Calculated properties

PBE run on orthorhombic Al2SiO5 (space group Cmcm, no. 63) finished: computed bandgap energy = 5.72 eV [observed: Al2SiO5 (Pnma): band gap 9.1 eV (single crystal, XPS valence edge plus core-level electron energy loss onset)]
PBE run on In2Sb2SeTe5 (space group Cm), (010) surface, 8.5 Å film finished: computed bandgap energy = 1.23 eV
HSE06@PBE run on layered hexagonal AlN (0001) (space group P6_3/mmc, no. 194), 12.6 Å thin film finished: computed bandgap energy = 4.47 eV [observed: bulk AlN (wurtzite, P63mc): band gap 6.23 eV (direct)]
HSE06@PBE run on rocksalt GaN finished: computed bandgap energy = 1.64 eV [observed: GaN (P63mc): band gap 3.44 eV (direct)]